| Crystal | Symmetry | Case | Functional | Average volume per atom [Å³ per atom] | measured |
|---|---|---|---|---|---|
| ScCu3O6 | Cmmm | -1.5% uniaxial strain along [010] | DFT (PBEsol) | 10.1 | - |
| monoclinic C7H9N | C2/c, monoclinic | at 3 GPa | rVV10 | 7.5 | C7H9N (C2/c) at ambient pressure: volume = 9.41 Å³/atom (150 K, diffraction) |
| Pt2Ga | P63/mmc | - | hybrid DFT (HSE06) | 15.0 | Pt2Ga (Pmma): volume = 14.74 Å³/atom (diffraction) |
| γ-indium(II) selenide | R3m, rhombohedral | +2% uniaxial strain along [1-100] | HSE06+D3 | 30.4 | - |
| CsY2TlTe4 | P-6m2 | -1.2% biaxial strain in the (0001) plane | DFT (r2SCAN) | 36.8 | - |
| monoclinic ordered Rb1.5K0.5CuP | Pm, monoclinic | - | hybrid DFT (HSE06) | 29.0 | - |
| tetragonal La2W | I4/mmm, tetragonal | - | hybrid DFT (HSE06) | 30.3 | - |
| cubic silicon(IV) chloride (SiCl4) | I-43m, cubic | - | HSE06+D3 | 36.7 | - |